{"compound": "TaAlPt4", "space_group": "#216", "method": "HSE", "atomic volume [Å³ per atom]": 16.3}
{"compound": "Ge2SSe3", "space_group": "Cm", "system": "-2.4% biaxial strain in the (001) plane", "method": "SevenNet-l3i5+D3(BJ) (machine-learned potential)", "remark": "doubtful: it relaxed to a cell whose proportions differ from the given one's by over 8%", "atomic volume [Å³ per atom]": 25.8}
{"compound": "In4GaN5", "space_group": "Imm2", "method": "GGA-PBEsol", "atomic volume [Å³ per atom]": 14.6}
{"compound": "MgGa2Se4", "space_group": "I-4", "method": "HSE", "atomic volume [Å³ per atom]": 25.7}
{"compound": "BeZn2S3", "space_group": "#156", "method": "SevenNet-l3i5 (machine-learned potential)", "atomic volume [Å³ per atom]": 18.3}
{"compound": "NiAgPb4", "space_group": "#123", "method": "DFT-LDA", "atomic volume [Å³ per atom]": 24.3}
{"compound": "Sr2Mg2Ag4AlIn3", "space_group": "#8", "method": "GGA-PBEsol", "atomic volume [Å³ per atom]": 23.6}
{"compound": "Ta5Pb", "space_group": "#65", "method": "r2SCAN+SOC", "atomic volume [Å³ per atom]": 18.7}
{"compound": "palladium(II) selenide", "space_group": "#131", "system": "at a pressure of 3 GPa", "experiment": "PdSe (P42/mbc) at ambient pressure: volume = 19.50 Å³/atom (153 K, diffraction)", "method": "r²SCAN", "atomic volume [Å³ per atom]": 21.1}
{"compound": "SiGe", "space_group": "Fmmm", "system": "at 1 GPa", "method": "GFN1-xTB (tight binding)", "atomic volume [Å³ per atom]": 23.9}
{"compound": "YZnGa", "space_group": "#186", "method": "HSE12", "atomic volume [Å³ per atom]": 20.2}
{"compound": "Ti2Sn3C5", "space_group": "#160", "method": "r²SCAN", "atomic volume [Å³ per atom]": 14.8}